Simulation summary

compound  space group  system  lab value  method  remark  result
wurtzite cadmium selenide  -  neutral vacant selenium site, calculated in a cell of 36 atoms  -  r2SCAN meta-GGA  -  mean outward relaxation of the nearest neighbours around the defect -0.398 Å; maximum host-atom displacement Δr_max 0.936 Å
zinc-blende InSb  F-43m  -  formation enthalpy -29.3 kJ/mol, or -0.152 eV/atom (zincblende, 298 K)  PET-OMat-S (machine-learned potential)  -  formation enthalpy -0.11 eV per atom
InGaBi₂(001) surface  P4̄m2  4.8 Å thick  -  WC  doubtful  E_vac − E_F 4.42 eV
NbWS4  Cm  -  -  GGA-PBE  doubtful: it includes the strain energy of another functional's geometry  formation enthalpy -0.92 eV per atom
alpha-germanium monoselenide  Pnma  2D form, 2 ML  GeSe (Pnma): smallest direct gap 1.52 eV (nanostructure, 4 layers, diffuse reflectance)  GGA-PBE  -  calculated minimum direct band gap 0.991 eV
Cd₃HgTe₄  P4̄3m  -  -  PET-OMAD-S (machine-learned potential)  -  Γ-point frequency of the computational cell's topmost phonon branch 147.4 1/cm; mixing energy relative to HgTe and CdTe in the F4̄3m structure 2.424 meV/atom
orthorhombic palladium monosilicide(100) surface  -  8.4 Å thick  -  GGA-PBE  -  mean NN distance 2.429 Å; separation of the film's two opposite outermost atomic planes 7.407 Å; minimum interatomic distance 2.388 Å
Co₂AgCu(110) surface  P4mm  7.6 Å thick  -  MACE-MPA-0 (machine-learned potential)  -  surface energy σ 1.45 J/m^2
CsBSe₃(001) surface  P2₁/c  5.9 Å thick  -  PBE0@PBE  -  electron affinity χ 2.20 eV
perovskite barium zirconium sulfide  Pnma  neutral vacant zirconium site, 40-atom simulation cell, with respect to the elemental phases  -  PET-OMat-S (machine-learned potential)  -  formation energy E_f 6.68 eV
orthorhombic lanthanum scandate  Pnma  -  band gap 6.0 eV (onset of optical conductivity)  B3LYP  -  calculated bandgap energy 6.17 eV
hafnium disulphide  P6₃/mmc  -  -  DFT-LDA  -  average volume per atom 20.4 A^3/atom
Pd₂Al  Pnma  -  -  SevenNet-0 (machine-learned potential)  -  formation enthalpy -0.83 eV per atom
Al5Ga3N8  P-4  -  -  GGA-PBE  -  calculated bandgap energy 3.01 eV
cubic mercuric telluride(110) surface  F4̄3m  6.9 Å thick  -  GGA-PBEsol  -  surface energy σ 0.21 J/m^2
alpha-gallium(II) telluride  -  -  formation enthalpy -78 kJ/mol (298 K, calorimetry)  PBE+D3(BJ)  -  formation enthalpy -0.32 eV per atom
AuCuSn₈(010) surface  C222  17.7 Å thick  -  GGA-PBE  -  density of states within about 0.2 eV of the Fermi energy 0.514 states/eV per atom
Ti3Mo4  C2/m  (110) surface, 12.7 Å film  -  GGA-PBE  -  calculated bandgap energy 0.00 eV
beta-silicon nitride  -  neutral vacant nitrogen site (site 1 of 2), calculated in a cell of 28 atoms  undoped Si3N4 (amorphous): band gap 5.0 eV (approximate value)  GGA-PBE  doubtful  calculated maximum gap around the Fermi energy 2.245 eV
Mo₃CP₂(101̄0) surface  R32  7.8 Å thick  -  r2SCAN meta-GGA  -  E_vac − E_F 4.37 eV
B27 iron monoboride(001) surface  -  6.0 Å thick  -  GGA-PBE  -  surface energy σ 2.70 J/m^2
rock-salt yttrium monosulfide(001) surface  -  5.5 Å thick  -  DFT-LDA  -  density of states within about 0.2 eV of the Fermi energy 0.392 states/eV per atom
TiVSi₄(010) surface  Amm2  7.0 Å thick  -  GGA-PBE  -  surface energy σ 1.76 J/m^2
Hf₆ZrTiO₁₆  Amm2  -  -  GGA-PBEsol  -  crystal density 9.337 g/cc; mean NN distance 2.008 Å; lattice parameter along the a axis 7.127 Å; cell parameter along the b axis 7.090 Å; c 10.32 Å; average distance from Ti to its 4 nearest neighbors 1.879 Å
α-Sn  Fd-3m  (001) surface, 4.9 Å film, hydrogen-capped  -  GGA-PBEsol  -  electron affinity χ 3.74 eV
CaHgF₄(010) surface  Cmmm  11.1 Å thick  -  rSCAN  doubtful: it includes the strain energy of another functional's geometry  surface energy σ 0.51 J/m^2
PbHg2SeTe2  Cm  -  -  PET-MAD-S 1.6 (machine-learned potential)  -  Γ-point frequency of the computational cell's topmost phonon branch 173.4 1/cm
NbSi₃C₄(112̄0) surface  R3m  7.8 Å thick  -  r2SCAN+rVV10  -  E_vac − E_F 4.37 eV
niobium(V) oxide  -  2D form  -  GGA-PBEsol  -  lattice parameter along the a axis 3.802 Å; cell parameter along the b axis 6.636 Å; height difference Δz between the highest and lowest atoms 7.582 Å
TiIrO4  Cmmm  -  -  r2SCAN+D3(BJ)-ATM  -  average volume per atom 10.6 A^3/atom
cubic SrF2  Fm-3m  Ag substituting for Sr, 1 in 8  -  r2SCAN meta-GGA  -  total spin moment m_s of the cell 1 Bohr magnetons; maximum site-projected spin moment 0.624 Bohr magnetons
CoAg₂Cu  P4mm  -  -  GGA-PBEsol  -  lattice parameter along the a axis 2.711 Å; c 7.527 Å; crystal density 10.15 g/cc; mean NN distance 2.579 Å; minimum interatomic distance 2.458 Å